First-principles data

Formula & Symmetry & Case & Method & Result & expt. \\
\hline
La8P4SSe2 & C2/m, No. 12 & uniaxial strain ε = -0.8% along [010] & HSE06 & mean atomic volume 28.7 Å^3/atom & - \\
O6Pd2Ti & P-31m, No. 162 & in the unit cell of ZrPd2O6 & PBEsol & Voigt–Reuss–Hill shear modulus 90.57 GPa; VRH Young's modulus 226.1 GPa; elastic constant C11 294.3 GPa; elastic constant C12 99.42 GPa; elastic constant C13 101.7 GPa & - \\
As2BiO10Ta & Fmm2, No. 42 & at 8 GPa & MACE-MPA-0 (machine-learned potential) & mean atomic volume 12.0 Å^3/atom & - \\
MgPt9Zr2 & P4/mmm, No. 123 & - & HSEsol & mean atomic volume 15.4 Å^3/atom & - \\
PbSSeZn & R-3m, No. 166 & - & PET-MAD-S 1.6 (machine-learned potential) & Voigt–Reuss–Hill shear modulus 22.42 GPa; VRH Young's modulus 60.41 GPa; elastic constant C11 86.26 GPa; elastic constant C12 55.75 GPa; elastic constant C13 48.18 GPa; elastic constant C33 119.3 GPa & - \\
TiCl3 (titanium trichloride) & - & 2D sheet & HSEsol & total magnetic moment per atom 0.25 μ_B/atom & - \\
Cd2Zn4S5Te & P3 & -1.5% biaxial strain in the (0001) plane & TASK & computed band-gap energy 3.07 eV & - \\
CdSiP2 (cadmium silicon phosphide) & I-42d, No. 122 & uniaxial strain ε = -0.8% along [110] & PBEsol & computed band-gap energy 1.28 eV & unstrained CdSiP2 (I-42d): band gap = 2.2 eV \\
β-beryllium oxide & - & (001) plane strained biaxially by -1% & PBE0@PBE & computed band-gap energy 9.89 eV & unstrained BeO (P63mc): band gap = 10.6 eV \\
UFe4C4 & I4/m & - & PBEsol & cell parameter a 7.607 Å; lattice parameter c 3.035 Å; calculated density 9.633 g/cm3; mean nearest-neighbor separation 1.927 Å & - \\
Hf2Se6Sn & C2/m, No. 12 & - & r2SCAN+rVV10 & d_min(Hf–first shell) 2.636 Å; longest Hf–neighbour distance in the first coordination sphere 2.736 Å & - \\
CaF2I2Rb2 & I4/mmm, No. 139 & - & SevenNet-0 (machine-learned potential) & Voigt–Reuss–Hill shear modulus 9.06 GPa; VRH Young's modulus 22.97 GPa; elastic constant C11 37.55 GPa; elastic constant C12 22.72 GPa; elastic constant C13 7.65 GPa; elastic constant C33 16.94 GPa & - \\